Computed values

We ran r2SCAN on the trigonal Mn₃Ni₂Cu(101̄2) surface in P3̄m1, trigonal and found that its work function is 4.46 eV. We ran r2SCAN on the rhombohedral ordered LiIn₀.₅Al₀.₅(112̄0) surface in R3̄m, rhombohedral and found that its surface energy is 0.63 J/m². We ran r2SCAN on MnIn in P4/mmm and found that its bulk modulus is 75 GPa. We ran r2SCAN on the tetragonal FePd(0 0 1) surface in P4/nmm, tetragonal and found that its surface energy is 1.54 J/m². When Ni5BeGeSi in Amm2 is calculated with r2SCAN, the volume is 10.5 Å³ per atom. We ran r2SCAN on GaTaO4 in Cmmm (no spin) and found that its density is 7.95 g/cm³ and its cohesive energy is 6.31 eV/atom. When the monoclinic Cs₂Ag(0 0 1) surface in P2₁/m, monoclinic is calculated with r2SCAN, the surface energy is 0.09 J/m². When rhombohedral Cu₃ZnRe₆AsTe₃S₇ in R3c, rhombohedral is calculated with r2SCAN, the shear modulus is 21 GPa and the Young's modulus is 55 GPa. We ran r2SCAN+U on KTlTi2V2O10 in Pna21 and found that its density is 4.13 g/cm³ and its energy above competing phases is 5 meV/atom. We ran PBEsol on hexagonal Nb₂ZnN in P6₃/mmc, hexagonal and found that its volume is 13.9 Å³ per atom. When cubic Nb₆InSi in F4₁32, cubic is calculated with r2SCAN, the logarithmic mean energy of the phonons that couple in r2SCAN is 16.2 meV, the London penetration depth without defects in r2SCAN is 119 nm, the coherence length without defects in r2SCAN is 4 nm, the spread of the superconducting gap over the Fermi surface in r2SCAN is 22 % and the product of λ and the phonons' mean square energy in r2SCAN is 504 meV². When the (10-11) surface of AgScTe2 in R-3m is calculated with r2SCAN (remark: perhaps lowered by a distortion), the surface energy is 0.21 J/m². Measurements on Fe3Al (Fm-3m) find a saturation moment per atom of 1.3 μB. When L12 Fe₃Al is calculated with r2SCAN, the magnetic moment is 1.80 μB per atom. We ran r2SCAN on the tetragonal WRe(0 0 1) surface in P4/nmm, tetragonal and found that its surface energy is 3.22 J/m². We ran PBEsol on tetragonal TaV₇O in I4̄m2, tetragonal and found that its formation energy is -0.49 eV per atom. When BeB2O4 in I-42d is calculated with HSE06, the calculated least direct gap is 9.90 eV. We ran r2SCAN+rVV10 on tetragonal Ta₂NbN₄ in I4/mmm, tetragonal and found that its shear modulus is 199 GPa and its Young's modulus is 494 GPa. When triclinic Hg₃S₂O₆ in P1̄, triclinic is calculated with HSE06, the calculated band gap is 2.01 eV. Experimentally, Al2SiO5 (Pnma) has a band gap of 9.1 eV (single crystal, XPS valence edge plus core-level electron energy loss onset). When orthorhombic Al₂SiO₅ in Imm2, orthorhombic is calculated with DD-r2SCANH, the calculated band gap is 9.37 eV. When cubic SrPdH₆ in F4̄3m, cubic is calculated with r2SCAN+rVV10, the volume is 12.8 Å³ per atom. We ran Boltzmann equation in PET-MAD, on a structure that the potential relaxed and DFT didn't on orthorhombic AlSbO₄ in Cmmm, orthorhombic (temperature: 300) and found that its mean lattice thermal conductivity at 300 K by the Boltzmann equation in a learned potential is 40.88 W/(m K), its lattice thermal conductivity in its best direction at 300 K by the Boltzmann equation in a learned potential is 55.21 W/(m K), its lattice thermal conductivity in its worst direction at 300 K by the Boltzmann equation in a learned potential is 26.83 W/(m K), its ratio of the best direction's lattice thermal conductivity to the worst's at 300 K by the Boltzmann equation in a learned potential is 2.06, its mean lattice thermal conductivity with one isotope of each element at 300 K by the Boltzmann equation in a learned potential is 41.30 W/(m K) and its mean width of the phonons, as a share of their frequency, at 300 K by the Boltzmann equation in a learned potential is 0.79 %. We ran r2SCAN, Reuss's bound at 300 K on cubic NiP in Fm3̄m, cubic and found that its Reuss bulk modulus at 300 K by r2SCAN is 58.2 GPa. We ran r2SCAN on rhombohedral Bi₃Cu₉Cd₃SnS₁₃ in R3, rhombohedral (temperature: 300) and found that its lattice thermal conductivity along c at 300 K by the Boltzmann equation in r2SCAN is 0.83 W/(m K). When tetragonal Au₂SnSb in P4/mmm, tetragonal is calculated with phonons alone in r2SCAN, at 300 K, the mean free path of electrons at 300 K in r2SCAN is 7.2 nm.